Relaxed structures from a DFT study of interstitial Mo in BN (F-43m)

They can include metastable forms and reference structures, such as a clean host or a free molecule. Learned potentials proposed many of the starting structures, and made any amorphous part.

A periodic cell (B140MoN140, charge -2), relaxed in r2SCAN with forces of up to 0.51 eV/Å left:
281
Lattice="0 -10.829 -7.2194 10.829 7.2194 0 7.2194 0 10.829" pbc="T T T"
N 0.912 -9.933 -6.328
N 2.713 -8.132 -6.33
N 9.93 -4.511 -6.324
B 3.618 -9.02 -5.411
B 1.816 -7.234 -5.427
B 5.422 -7.224 -5.416
B 7.225 -5.416 -5.412
B 9.039 -3.614 -5.423
B 10.845 -1.816 -5.424
N 4.594 -4.568 -4.559
N 2.713 -9.893 -4.489
N 0.906 -8.125 -4.517
N 4.524 -8.118 -4.512
N 2.719 -6.351 -4.541
N 6.343 -6.337 -4.512
N 8.133 -4.515 -4.514
N 6.336 -2.717 -4.513
N 9.934 -2.712 -4.517
B 1.812 -9.015 -3.607
B 3.627 -7.229 -3.608
B 7.234 -7.228 -3.607
B 5.475 -5.474 -3.599
B 1.845 -5.447 -3.605
B 9.035 -5.417 -3.613
B 7.24 -3.625 -3.605
B 10.843 -3.611 -3.62
B 5.442 -1.825 -3.594
B 9.033 -1.813 -3.613
B 10.833 -0.005 -3.613
B 3.863 -3.951 -3.47
N 2.873 -4.767 -2.752
N 2.708 -8.111 -2.698
N 6.33 -8.125 -2.706
N 4.569 -6.374 -2.69
N 8.141 -6.326 -2.705
N 6.375 -4.557 -2.69
N 9.934 -4.511 -2.708
Mo 2.61 -2.739 -2.689
N 8.132 -2.715 -2.703
N 11.732 -2.702 -2.705
N 6.33 -0.909 -2.7
N 9.924 -0.911 -2.708
N 8.106 0.884 -2.708
N 11.727 0.886 -2.709
N 4.701 -2.799 -2.629
B 3.604 -9.011 -1.802
B 5.439 -7.24 -1.795
B 3.643 -5.493 -1.755
B 7.254 -5.439 -1.792
B 10.834 -5.414 -1.81
B 9.035 -3.616 -1.801
B 12.632 -3.604 -1.811
B 7.232 -1.819 -1.788
B 10.83 -1.806 -1.804
B 5.441 0.018 -1.799
B 9.012 -0.017 -1.801
B 12.633 0.003 -1.795
B 7.218 1.805 -1.804
B 10.789 1.758 -1.805
B 5.507 -3.676 -1.737
B 1.158 -3.37 -1.479
B 3.87 -1.902 -1.468
N 0.862 -0.902 -0.975
N 4.506 -8.115 -0.893
N 8.123 -8.11 -0.91
N 2.708 -6.345 -0.867
N 6.342 -6.333 -0.887
N 9.936 -6.317 -0.9
N 4.565 -4.561 -0.855
N 8.145 -4.523 -0.889
N 11.731 -4.509 -0.903
N 6.373 -2.728 -0.853
N 9.929 -2.709 -0.897
N 13.527 -2.698 -0.903
N 8.121 -0.914 -0.894
N 11.725 -0.905 -0.897
N 6.334 0.914 -0.901
N 9.893 0.87 -0.899
N 8.102 2.703 -0.901
N 9.815 4.528 -0.874
N 4.611 -0.839 -0.846
N 11.615 2.587 -0.848
N 2.983 -2.641 -0.645
B 1.531 -2.211 -0.367
B 5.395 -9.002 0.001
B 3.605 -7.224 0.022
B 7.227 -7.221 0.007
B 5.441 -5.436 0.027
B 9.037 -5.42 0.009
B 12.632 -5.411 -0.003
B 7.253 -3.622 0.034
B 10.831 -3.61 0.003
B 14.425 -3.597 -0.005
B 9.029 -1.809 0.011
B 12.628 -1.801 0.004
B 0.024 -0.017 -0.022
B 7.225 0 0.008
B 10.82 -0.005 0.006
B 5.422 1.812 0.004
B 9.005 1.799 0.004
B 12.62 1.795 0.007
B 7.215 3.614 0.003
B 10.78 3.608 0.028
B 8.99 5.42 0.011
B 3.677 -3.648 0.093
B 5.473 -1.81 0.068
B 3.6 0.002 0.051
N 6.305 -8.106 0.908
N 4.518 -6.326 0.923
N 8.134 -6.322 0.911
N 11.733 -6.315 0.902
N 2.71 -4.534 0.927
N 6.346 -4.526 0.929
N 9.937 -4.514 0.91
N 13.528 -4.505 0.899
N 8.144 -2.711 0.926
N 11.729 -2.707 0.907
N 15.318 -2.686 0.901
N 6.347 -0.896 0.932
N 9.925 -0.905 0.912
N 13.529 -0.905 0.914
N 4.54 0.936 0.91
N 8.114 0.901 0.905
N 11.722 0.892 0.916
N 6.323 2.715 0.901
N 9.875 2.696 0.922
N 8.102 4.519 0.914
N 11.691 4.474 0.94
N 4.587 -2.717 0.978
N 2.796 -0.809 0.989
B 7.203 -9.008 1.8
B 5.413 -7.216 1.817
B 9.03 -7.223 1.81
B 7.235 -5.419 1.821
B 10.834 -5.416 1.811
B 5.444 -3.607 1.841
B 9.036 -3.612 1.822
B 12.632 -3.606 1.808
B 16.214 -3.585 1.797
B 3.608 -1.761 1.798
B 7.234 -1.801 1.825
B 10.83 -1.803 1.812
B 14.43 -1.798 1.809
B 1.852 -0.01 1.786
B 5.416 0.014 1.815
B 9.022 0.008 1.805
B 12.628 0 1.812
B 7.217 1.811 1.804
B 10.818 1.815 1.8
B 14.437 1.797 1.821
B 9.011 3.615 1.809
B 12.63 3.618 1.802
B 10.846 5.416 1.796
N 6.308 -9.919 2.702
N 8.123 -8.119 2.706
N 6.324 -6.318 2.718
N 9.934 -6.317 2.713
N 4.519 -4.517 2.721
N 8.133 -4.513 2.721
N 11.735 -4.511 2.71
N 15.321 -4.497 2.705
N 6.331 -2.704 2.725
N 9.932 -2.702 2.716
N 13.534 -2.702 2.708
N 4.53 -0.885 2.729
N 8.124 -0.888 2.709
N 11.733 -0.898 2.708
N 15.34 -0.902 2.714
N 6.319 0.917 2.707
N 9.925 0.92 2.693
N 13.537 0.895 2.718
N 8.118 2.715 2.705
N 11.729 2.707 2.709
N 9.923 4.519 2.705
N 13.537 4.52 2.703
N 11.739 6.323 2.703
B 9.029 -9.044 3.598
B 7.227 -7.22 3.614
B 10.835 -7.229 3.605
B 5.417 -5.415 3.619
B 9.033 -5.41 3.623
B 12.639 -5.415 3.606
B 7.214 -3.601 3.612
B 10.835 -3.604 3.62
B 14.44 -3.605 3.605
B 5.405 -1.788 3.605
B 9.02 -1.784 3.603
B 12.638 -1.803 3.609
B 16.25 -1.806 3.609
B 3.609 0.017 3.606
B 7.209 0.017 3.599
B 10.828 0.028 3.587
B 14.441 -0.002 3.617
B 5.417 1.813 3.61
B 9.025 1.828 3.589
B 12.633 1.808 3.608
B 10.831 3.621 3.596
B 14.432 3.619 3.599
B 12.636 5.422 3.592
N 8.129 -6.316 4.516
N 11.74 -6.325 4.502
N 6.316 -4.511 4.517
N 9.935 -4.497 4.524
N 13.547 -4.511 4.504
N 4.497 -2.7 4.499
N 8.081 -2.688 4.48
N 11.748 -2.702 4.503
N 15.347 -2.708 4.51
N 6.289 -0.879 4.493
N 13.542 -0.905 4.515
N 17.153 -0.905 4.513
N 9.93 -0.84 4.456
N 4.504 0.923 4.513
N 8.111 0.943 4.478
N 11.736 0.911 4.506
N 15.344 0.899 4.518
N 9.932 2.727 4.492
N 13.533 2.71 4.508
N 11.733 4.519 4.506
N 13.531 6.327 4.506
B 9.009 0.075 5.348
B 7.233 -5.406 5.425
B 10.836 -5.433 5.402
B 5.392 -3.603 5.399
B 12.658 -3.61 5.402
B 8.999 -3.543 5.395
B 7.164 -1.784 5.379
B 10.837 -1.764 5.363
B 14.449 -1.81 5.414
B 5.393 0.023 5.404
B 12.638 -0.003 5.418
B 16.251 -0.005 5.415
B 7.214 1.822 5.408
B 10.832 1.834 5.389
B 14.434 1.805 5.412
B 9.036 3.612 5.41
B 12.633 3.617 5.406
B 14.427 5.425 5.401
N 9.8 -2.487 6.094
N 7.988 -0.797 6.224
N 8.132 -4.493 6.331
N 6.266 -2.7 6.281
N 11.743 -0.903 6.319
N 15.346 -0.909 6.318
N 6.279 0.943 6.305
N 13.537 0.901 6.315
N 17.146 0.898 6.316
N 9.931 0.967 6.259
N 11.738 2.718 6.31
N 15.327 2.703 6.309
N 13.53 4.52 6.309
N 15.316 6.334 6.301
B 9.078 -1.451 6.88
B 7.129 -3.631 7.206
B 14.438 -0.008 7.221
B 7.156 0.053 7.201
B 10.839 0.06 7.186
B 9.017 1.823 7.203
B 12.641 1.813 7.217
B 16.219 1.785 7.22
B 10.834 3.608 7.219
B 14.432 3.615 7.21
B 16.209 5.43 7.197
N 9.807 -0.675 7.91
N 6.237 -0.853 8.089
N 11.752 0.919 8.116
N 8.073 0.952 8.101
N 9.93 2.708 8.119
N 13.539 2.714 8.117
N 17.081 2.661 8.115
N 15.319 4.518 8.11
N 7.775 -2.773 8.173
B 7.091 -1.765 8.998
B 8.988 0.023 8.967
B 10.831 1.794 9.023
B 12.634 3.609 9.021
B 16.207 3.608 9.029
B 14.431 5.422 9.019
N 9.927 0.894 9.911
N 11.736 2.707 9.922
N 13.535 4.515 9.923

A periodic cell (B140MoN140), relaxed in r2SCAN with forces of up to 0.31 eV/Å left:
281
Lattice="0 -10.829 -7.2194 10.829 7.2194 0 7.2194 0 10.829" pbc="T T T"
N 0.9 -9.927 -6.323
N 2.705 -8.132 -6.331
N 9.923 -4.508 -6.319
B 3.605 -9.02 -5.416
B 1.804 -7.235 -5.43
B 5.413 -7.225 -5.419
B 7.219 -5.415 -5.414
B 9.026 -3.608 -5.416
B 10.825 -1.807 -5.418
N 4.585 -4.567 -4.56
N 2.7 -9.913 -4.506
N 0.897 -8.126 -4.515
N 4.512 -8.125 -4.516
N 2.711 -6.354 -4.544
N 6.336 -6.338 -4.513
N 8.125 -4.515 -4.512
N 6.328 -2.717 -4.511
N 9.924 -2.708 -4.511
B 1.799 -9.019 -3.606
B 3.618 -7.236 -3.611
B 7.229 -7.229 -3.61
B 1.832 -5.464 -3.629
B 5.471 -5.476 -3.599
B 9.028 -5.414 -3.609
B 7.234 -3.623 -3.603
B 10.826 -3.608 -3.608
B 5.442 -1.817 -3.601
B 9.022 -1.81 -3.608
B 10.822 -0.008 -3.612
B 3.859 -3.95 -3.482
N 2.859 -4.761 -2.763
N 2.701 -8.119 -2.703
N 6.322 -8.126 -2.711
N 4.556 -6.372 -2.693
N 8.135 -6.326 -2.708
N 6.365 -4.557 -2.689
N 9.927 -4.512 -2.705
Mo 2.619 -2.704 -2.708
N 8.125 -2.716 -2.7
N 11.726 -2.705 -2.705
N 6.323 -0.908 -2.7
N 9.919 -0.909 -2.705
N 8.102 0.885 -2.708
N 11.72 0.89 -2.702
N 4.691 -2.796 -2.62
B 3.601 -9.018 -1.802
B 5.432 -7.244 -1.796
B 3.643 -5.5 -1.755
B 7.249 -5.44 -1.791
B 10.832 -5.413 -1.805
B 9.029 -3.616 -1.796
B 12.629 -3.606 -1.805
B 7.23 -1.817 -1.79
B 10.824 -1.808 -1.801
B 5.433 0.017 -1.811
B 9.006 -0.018 -1.803
B 12.627 -0.008 -1.794
B 7.213 1.805 -1.806
B 10.764 1.75 -1.809
B 1.324 -3.674 -1.745
B 5.505 -3.68 -1.735
B 3.861 -1.934 -1.466
N 4.504 -8.122 -0.894
N 8.118 -8.11 -0.913
N 2.703 -6.347 -0.868
N 6.331 -6.332 -0.89
N 9.933 -6.318 -0.904
N 4.539 -4.554 -0.859
N 8.139 -4.524 -0.888
N 11.73 -4.51 -0.902
N 6.364 -2.728 -0.854
N 9.926 -2.71 -0.895
N 13.529 -2.703 -0.901
N 0.908 -0.913 -0.928
N 8.118 -0.912 -0.893
N 11.724 -0.907 -0.896
N 6.322 0.91 -0.902
N 9.896 0.877 -0.896
N 8.104 2.705 -0.898
N 9.86 4.52 -0.859
N 4.584 -0.853 -0.85
N 11.639 2.627 -0.822
N 2.861 -2.65 -0.654
B 5.396 -9.011 0.002
B 3.607 -7.235 0.022
B 7.222 -7.22 0.006
B 5.432 -5.439 0.028
B 9.035 -5.421 0.008
B 12.633 -5.412 -0.002
B 7.249 -3.625 0.032
B 10.83 -3.612 0.006
B 14.429 -3.603 -0.001
B 1.833 -1.782 0.045
B 9.026 -1.811 0.011
B 12.629 -1.807 0.006
B 3.606 0.022 0.013
B 7.222 0.003 0.004
B 10.821 -0.011 0.008
B 5.412 1.81 -0.004
B 9.006 1.804 0.004
B 12.635 1.775 0.032
B 7.208 3.613 0.001
B 10.765 3.62 0.049
B 8.993 5.422 0.017
B 3.643 -3.656 0.087
B 5.472 -1.814 0.063
N 6.305 -8.112 0.906
N 4.514 -6.33 0.923
N 8.129 -6.322 0.909
N 11.734 -6.316 0.901
N 2.706 -4.541 0.937
N 6.334 -4.526 0.925
N 9.932 -4.515 0.91
N 13.532 -4.509 0.901
N 8.136 -2.712 0.922
N 11.729 -2.708 0.906
N 15.327 -2.698 0.904
N 2.708 -0.868 0.935
N 6.337 -0.897 0.926
N 9.924 -0.904 0.908
N 13.533 -0.91 0.913
N 4.51 0.914 0.905
N 8.115 0.907 0.902
N 11.725 0.891 0.916
N 6.311 2.709 0.899
N 9.899 2.71 0.92
N 8.103 4.517 0.912
N 11.723 4.513 0.909
N 4.556 -2.72 0.959
B 7.202 -9.007 1.799
B 5.413 -7.223 1.815
B 9.027 -7.221 1.806
B 7.229 -5.423 1.818
B 10.833 -5.416 1.807
B 5.434 -3.617 1.834
B 9.033 -3.611 1.818
B 12.633 -3.609 1.806
B 16.224 -3.595 1.803
B 3.616 -1.798 1.82
B 7.23 -1.804 1.82
B 10.83 -1.805 1.81
B 14.435 -1.806 1.81
B 1.802 0.017 1.815
B 5.41 0.008 1.808
B 9.022 0.009 1.801
B 12.633 -0.008 1.813
B 7.212 1.811 1.8
B 10.823 1.811 1.806
B 14.441 1.787 1.827
B 9.007 3.619 1.811
B 12.631 3.607 1.812
B 10.824 5.424 1.805
N 6.312 -9.924 2.705
N 8.119 -8.12 2.706
N 6.319 -6.322 2.716
N 9.929 -6.316 2.709
N 4.516 -4.521 2.72
N 8.126 -4.514 2.714
N 11.733 -4.512 2.708
N 15.329 -4.505 2.708
N 6.319 -2.706 2.713
N 9.93 -2.703 2.713
N 13.537 -2.707 2.706
N 4.504 -0.891 2.707
N 8.118 -0.888 2.701
N 11.735 -0.9 2.703
N 15.341 -0.907 2.714
N 6.308 0.913 2.699
N 9.925 0.923 2.688
N 13.537 0.894 2.717
N 8.117 2.715 2.699
N 11.729 2.711 2.705
N 9.924 4.521 2.703
N 13.533 4.515 2.706
N 11.727 6.324 2.709
B 9.022 -9.031 3.596
B 7.22 -7.22 3.613
B 10.828 -7.225 3.601
B 5.417 -5.421 3.618
B 9.026 -5.41 3.617
B 12.635 -5.414 3.605
B 7.21 -3.604 3.604
B 10.834 -3.605 3.613
B 14.438 -3.607 3.606
B 5.399 -1.797 3.599
B 9.019 -1.782 3.593
B 12.642 -1.803 3.603
B 16.243 -1.808 3.611
B 3.6 0.011 3.609
B 7.205 0.015 3.592
B 10.832 0.028 3.58
B 14.44 -0.006 3.615
B 5.41 1.808 3.607
B 9.023 1.83 3.585
B 12.636 1.806 3.609
B 10.829 3.622 3.6
B 14.436 3.61 3.607
B 12.63 5.421 3.607
N 9.931 -0.838 4.447
N 8.123 -6.317 4.515
N 11.733 -6.325 4.501
N 6.314 -4.513 4.514
N 9.929 -4.498 4.519
N 13.544 -4.512 4.504
N 4.499 -2.704 4.502
N 8.079 -2.688 4.472
N 11.75 -2.702 4.496
N 15.342 -2.709 4.513
N 6.28 -0.884 4.483
N 13.541 -0.905 4.513
N 17.145 -0.905 4.513
N 4.498 0.914 4.508
N 8.107 0.943 4.471
N 11.737 0.913 4.5
N 15.341 0.897 4.515
N 9.93 2.729 4.488
N 13.535 2.71 4.507
N 11.732 4.519 4.507
N 13.53 6.324 4.509
B 10.846 -1.759 5.346
B 9.013 0.083 5.332
B 7.224 -5.409 5.42
B 10.828 -5.433 5.394
B 5.395 -3.61 5.401
B 12.655 -3.607 5.397
B 8.996 -3.544 5.381
B 7.163 -1.785 5.367
B 14.443 -1.808 5.414
B 5.391 0.017 5.404
B 12.64 0.001 5.411
B 16.244 -0.003 5.414
B 7.21 1.821 5.404
B 10.834 1.838 5.382
B 14.435 1.803 5.41
B 9.032 3.613 5.407
B 12.636 3.616 5.409
B 14.43 5.421 5.408
N 9.806 -2.484 6.081
N 7.984 -0.796 6.212
N 8.129 -4.492 6.33
N 6.276 -2.701 6.29
N 11.743 -0.9 6.313
N 15.341 -0.907 6.318
N 6.281 0.935 6.305
N 13.538 0.902 6.313
N 17.141 0.898 6.318
N 9.93 0.973 6.251
N 11.738 2.719 6.307
N 15.327 2.704 6.31
N 13.535 4.518 6.312
N 15.326 6.327 6.309
B 9.088 -1.427 6.841
B 7.12 -3.634 7.201
B 14.434 -0.008 7.218
B 7.162 0.05 7.202
B 10.844 0.07 7.17
B 9.016 1.829 7.197
B 12.641 1.815 7.212
B 16.211 1.781 7.215
B 10.834 3.612 7.215
B 14.434 3.612 7.214
B 16.222 5.425 7.21
N 9.804 -0.665 7.895
N 6.277 -0.875 8.115
N 8.075 0.95 8.102
N 11.747 0.922 8.112
N 9.928 2.71 8.114
N 13.538 2.712 8.117
N 17.078 2.659 8.118
N 15.331 4.515 8.119
N 7.799 -2.813 8.225
B 7.121 -1.785 9.045
B 8.993 0.037 8.954
B 10.831 1.806 9.014
B 12.634 3.611 9.019
B 16.209 3.603 9.032
B 14.432 5.419 9.022
N 9.925 0.897 9.905
N 11.732 2.707 9.92
N 13.533 4.514 9.924
B 7.223 -0.002 10.818

A periodic cell (B64MoN64, charge -2), relaxed in HSE06 with forces of up to 0.46 eV/Å left:
129
Lattice="-7.2194 0 7.2194 0 7.2194 7.2194 -7.2194 7.2194 0" pbc="T T T"
B -1.767 1.783 0.018
B -3.54 3.579 0.075
B -3.608 1.823 1.787
B -5.417 3.624 1.795
B -7.197 5.412 1.803
B -9.001 7.214 1.805
N -2.705 2.708 2.702
N -4.509 4.517 2.7
N -6.301 6.313 2.704
N -8.106 8.118 2.706
B -3.598 0.057 3.572
B -1.816 1.794 3.608
B -7.209 3.608 3.61
B -3.613 3.616 3.598
B -0.069 3.583 3.606
B -8.995 5.406 3.62
B -5.405 5.417 3.599
B -7.198 7.216 3.602
N -4.514 2.71 4.504
N -6.309 4.513 4.511
N -2.719 4.514 4.505
N -8.106 6.319 4.511
N -4.508 6.32 4.51
N -9.924 8.128 4.503
N -6.312 8.114 4.507
N -8.174 9.887 4.505
B -7.201 1.796 5.419
B -5.409 3.609 5.415
B -1.84 3.605 5.422
B -7.207 5.415 5.418
B -3.61 5.421 5.413
B -0.106 5.441 5.399
B -9.012 7.233 5.412
B -5.41 7.227 5.41
B -10.837 9.014 5.415
B -7.25 8.99 5.408
B -8.939 3.556 5.473
B -3.576 8.963 5.454
B -10.565 5.31 5.737
B -6.049 11.075 5.743
N -6.301 2.705 6.318
N -8.078 4.503 6.343
N -4.514 4.519 6.315
N -6.318 6.328 6.308
N -2.714 6.325 6.318
N -11.732 8.113 6.305
N -8.137 8.115 6.309
N -4.509 8.115 6.328
N -9.948 9.922 6.318
N -8.22 11.742 6.346
N -9.844 6.38 6.357
N -6.429 9.824 6.362
B -5.678 12.233 6.858
B -7.2 3.607 7.229
B -3.616 3.613 7.228
B -5.418 5.434 7.207
B -1.83 5.416 7.231
B -14.398 7.196 7.21
B -7.229 7.232 7.208
B -3.609 7.237 7.209
B -12.621 9.013 7.221
B -9.04 9.028 7.225
B -5.425 9.039 7.202
B -7.268 10.826 7.249
B -8.983 5.415 7.263
B -10.84 7.217 7.264
N -8.09 2.698 8.136
N -6.342 4.529 8.093
N -8.123 6.332 8.118
N -4.512 6.371 8.072
N -13.51 8.113 8.119
N -9.916 8.146 8.121
N -2.691 8.119 8.124
N -6.332 8.15 8.097
N -11.73 9.94 8.128
N -8.163 9.925 8.134
N -4.509 9.926 8.119
N -9.935 11.741 8.123
N -8.108 13.53 8.119
N -9.859 4.503 8.176
N -11.638 6.396 8.198
N -6.357 11.692 8.155
B -9.001 3.613 9.042
B -5.433 3.67 9.006
B -7.252 5.427 9.005
B -10.826 5.452 9.011
B -3.605 5.454 8.978
B -12.574 7.198 9.004
B -9.034 7.233 9.025
B -5.431 7.288 8.963
B -14.402 9.018 9.031
B -10.826 9.018 9.022
B -7.234 9.044 9.016
B -9.024 10.837 9.024
N -11.85 11.943 9.713
N -6.431 6.412 9.841
N -8.133 4.513 9.917
N -9.906 6.323 9.939
N -11.717 8.117 9.923
N -8.126 8.137 9.919
N -4.51 8.177 9.873
N -13.514 9.942 9.941
N -9.866 9.895 9.893
N -6.32 9.935 9.918
N -8.115 11.731 9.929
N -9.911 13.539 9.925
B -5.338 5.767 10.491
B -9.032 5.425 10.823
B -10.81 7.219 10.829
B -7.258 7.252 10.82
B -12.583 9 10.836
B -8.985 8.992 10.838
B -5.421 9.041 10.812
B -10.589 10.505 10.979
N -11.835 13.756 11.525
N -8.164 6.343 11.714
N -9.883 8.087 11.749
N -6.343 8.153 11.713
N -11.574 9.696 11.691
N -8.081 9.904 11.743
Mo -11.827 11.714 11.749
N -13.861 11.658 11.794
N -9.748 11.661 11.809
B -9.015 7.214 12.637
B -5.438 7.237 12.582
N -8.096 8.108 13.543
N -13.561 13.532 13.47
N -9.871 9.886 13.574
N -11.458 11.799 13.772

A periodic cell (B64MoN64, charge -2), relaxed in DD-RSH-CAM with forces of up to 0.80 eV/Å left:
129
Lattice="-7.2194 0 7.2194 0 7.2194 7.2194 -7.2194 7.2194 0" pbc="T T T"
B -1.767 1.784 0.017
B -3.54 3.581 0.076
B -3.608 1.824 1.786
B -5.416 3.624 1.794
B -7.198 5.412 1.801
B -9.003 7.213 1.807
N -2.704 2.707 2.702
N -4.509 4.518 2.701
N -6.302 6.313 2.703
N -8.106 8.118 2.704
B -3.599 0.058 3.571
B -1.815 1.794 3.609
B -7.21 3.609 3.611
B -3.612 3.615 3.597
B -0.07 3.584 3.607
B -8.997 5.404 3.623
B -5.407 5.418 3.598
B -7.199 7.217 3.602
N -4.515 2.71 4.503
N -6.309 4.513 4.511
N -2.72 4.514 4.505
N -8.107 6.319 4.51
N -4.507 6.32 4.51
N -9.925 8.128 4.502
N -6.313 8.114 4.506
N -8.174 9.887 4.505
B -7.203 1.796 5.419
B -3.619 1.794 5.414
B -5.41 3.608 5.415
B -1.841 3.605 5.422
B -7.208 5.415 5.417
B -3.61 5.422 5.414
B -0.104 5.44 5.401
B -9.013 7.232 5.412
B -5.41 7.228 5.41
B -7.25 8.991 5.409
B -8.94 3.559 5.471
B -3.575 8.963 5.452
B -10.564 5.31 5.742
B -6.05 11.076 5.74
N -6.302 2.704 6.32
N -8.078 4.502 6.344
N -4.515 4.52 6.314
N -6.318 6.327 6.306
N -2.713 6.326 6.318
N -11.733 8.114 6.305
N -8.138 8.114 6.309
N -4.508 8.116 6.326
N -9.95 9.923 6.317
N -8.221 11.74 6.346
N -9.843 6.38 6.36
N -6.432 9.828 6.363
B -5.678 12.232 6.855
B -7.202 3.607 7.229
B -3.617 3.614 7.228
B -5.419 5.435 7.207
B -1.83 5.415 7.232
B -14.398 7.195 7.21
B -7.228 7.232 7.207
B -3.609 7.238 7.208
B -12.622 9.013 7.222
B -9.04 9.029 7.225
B -5.425 9.041 7.2
B -8.98 5.415 7.266
B -10.842 7.216 7.267
B -7.272 10.824 7.253
N -8.09 2.697 8.136
N -6.343 4.528 8.092
N -8.121 6.334 8.12
N -4.512 6.373 8.07
N -13.511 8.113 8.119
N -9.915 8.146 8.119
N -2.69 8.119 8.124
N -6.332 8.152 8.095
N -11.73 9.941 8.127
N -8.163 9.926 8.135
N -4.508 9.927 8.118
N -9.936 11.742 8.123
N -8.109 13.531 8.119
N -9.859 4.503 8.177
N -11.638 6.394 8.198
N -6.356 11.692 8.152
B -9.001 3.613 9.043
B -5.434 3.672 9.004
B -7.25 5.427 9.005
B -10.826 5.453 9.013
B -3.607 5.455 8.976
B -12.572 7.197 9.003
B -9.035 7.232 9.026
B -5.431 7.29 8.961
B -14.401 9.02 9.032
B -10.827 9.016 9.022
B -7.233 9.045 9.018
B -9.024 10.839 9.025
N -11.853 11.948 9.707
N -6.428 6.412 9.841
N -8.133 4.513 9.917
N -9.906 6.321 9.941
N -11.719 8.115 9.922
N -8.124 8.135 9.918
N -4.509 8.179 9.871
N -13.512 9.943 9.942
N -9.865 9.892 9.892
N -6.319 9.937 9.92
N -8.115 11.732 9.93
N -9.913 13.538 9.925
B -5.338 5.767 10.491
B -9.03 5.425 10.824
B -10.81 7.219 10.829
B -7.256 7.251 10.82
B -12.58 8.998 10.835
B -8.983 8.989 10.838
B -5.421 9.04 10.811
B -10.59 10.502 10.976
N -11.838 13.759 11.52
N -8.162 6.342 11.716
N -9.882 8.086 11.75
N -6.344 8.154 11.716
N -11.569 9.694 11.687
N -8.082 9.903 11.744
N -13.865 11.655 11.795
Mo -11.814 11.705 11.754
N -9.754 11.66 11.811
B -9.013 7.214 12.636
B -5.438 7.236 12.58
N -8.096 8.108 13.544
N -13.56 13.532 13.47
N -9.87 9.887 13.573
N -11.455 11.802 13.777

A periodic cell (B64MoN64, charge +3, net moment 1 μB), relaxed in r2SCAN with forces of up to 0.31 eV/Å left:
129
Lattice="-7.2194 0 7.2194 0 7.2194 7.2194 -7.2194 7.2194 0" pbc="T T T"
B -5.457 3.642 1.816
B -8.981 7.164 1.815
B -3.59 1.812 1.92
N -2.692 2.712 2.695
N -4.509 4.495 2.667
N -6.315 6.307 2.674
N -8.127 8.113 2.667
B -3.61 3.607 3.598
B -5.421 5.397 3.575
B -7.225 7.2 3.574
B -9.015 9.012 3.597
N -4.508 2.7 4.483
N -6.309 4.503 4.475
N -2.704 4.501 4.481
N -8.12 6.313 4.474
N -4.511 6.297 4.48
N -9.922 8.115 4.482
N -6.326 8.111 4.48
N -8.121 9.918 4.48
B -3.606 1.796 5.392
B -5.408 3.598 5.385
B -1.807 3.595 5.392
B -8.915 3.707 5.381
B -7.204 5.418 5.376
B -3.614 5.374 5.373
B -5.488 7.134 5.353
B -9.024 7.214 5.385
B -7.248 9.008 5.373
N -6.306 2.704 6.289
N -4.51 4.496 6.286
N -8.059 4.564 6.29
N -9.919 6.317 6.287
N -6.335 6.288 6.285
N -2.701 6.279 6.28
N -11.726 8.117 6.289
N -8.126 8.113 6.285
N -9.925 9.917 6.288
N -6.342 9.921 6.279
N -8.12 11.721 6.292
N -4.667 7.949 6.394
B -5.403 1.797 7.193
B -8.873 1.885 7.212
B -7.177 3.626 7.195
B -3.606 3.59 7.193
B -10.739 3.75 7.213
B -8.997 5.446 7.194
B -5.425 5.374 7.186
B -3.638 6.989 7.196
B -10.826 7.219 7.193
B -7.248 7.197 7.186
B -9.031 9.017 7.193
B -5.631 8.99 7.202
B -7.243 10.831 7.204
B -9.01 12.597 7.204
B -3.821 8.799 7.257
N -8.061 2.723 8.131
N -6.306 4.51 8.096
N -9.901 4.562 8.13
N -11.728 6.314 8.094
N -8.113 6.317 8.095
N -4.516 6.265 8.116
N -13.529 8.114 8.094
N -9.924 8.115 8.095
N -6.357 8.107 8.117
N -2.723 8.168 8.061
N -11.727 9.918 8.096
N -8.127 9.921 8.097
N -4.456 9.895 8.06
N -9.922 11.715 8.098
N -6.31 11.718 8.09
N -8.123 13.531 8.091
B -7.2 1.799 8.998
B -8.997 3.626 9.015
B -5.412 3.603 8.985
B -10.824 5.423 8.999
B -7.211 5.412 8.998
B -12.632 7.21 8.993
B -9.019 7.211 8.984
B -5.417 7.205 9.013
B -10.828 9.014 8.994
B -7.233 9.022 9.002
B -9.02 10.821 9.002
B -10.821 12.609 9.002
B -7.215 12.626 9.003
N -8.111 4.512 9.903
N -9.919 6.285 9.875
N -6.307 6.316 9.897
N -11.727 8.116 9.904
N -8.088 8.111 9.872
N -4.506 8.115 9.907
N -13.558 9.922 9.875
N -9.932 9.912 9.91
N -6.307 9.919 9.889
N -8.117 11.724 9.896
N -11.732 11.754 9.873
N -9.924 13.533 9.889
B -10.818 7.149 10.75
B -12.693 9.025 10.75
B -8.953 8.994 10.745
B -10.85 10.889 10.743
B -7.225 3.61 10.801
B -9.012 5.397 10.801
B -5.413 5.425 10.803
B -7.197 7.21 10.803
B -5.413 9.023 10.819
B -7.209 10.831 10.798
B -9.01 12.631 10.797
B -10.818 14.428 10.819
N -9.746 7.915 11.545
N -11.926 10.093 11.546
N -8.084 6.281 11.708
N -6.307 8.118 11.703
N -8.104 9.92 11.699
N -9.923 11.737 11.697
N -13.56 11.757 11.709
N -11.725 13.534 11.703
Mo -10.711 9.127 12.526
B -7.212 5.41 12.611
B -8.954 7.147 12.591
B -5.404 7.218 12.614
B -7.191 9.025 12.602
B -12.694 10.886 12.59
B -10.817 12.649 12.601
N -8.11 8.127 13.504
N -11.716 11.732 13.504
N -13.531 13.532 13.513
N -9.664 10.179 13.67
B -12.629 12.643 14.418
B -14.42 14.433 14.419
